Computed values

We ran r²SCAN on HfNi2Si2 [I4/mmm] and found that its equilibrium crystal shape (ECS) elongation is 1, its flatness of the equilibrium crystal shape is 1.267, its Wulff-averaged surface energy is 1.93 J m⁻², its 5 nm particle formation energy is -0.565 eV per atom and its sphericity of the Wulff shape is 0.92.
We ran r²SCAN on cobalt titanate (CoTiO3) [R3c, No. 161] and found that its volume per atom is 10.2 A^3/atom. Experimentally, CoTiO3 (R-3) has a volume of 10.27 Å³/atom (diffraction).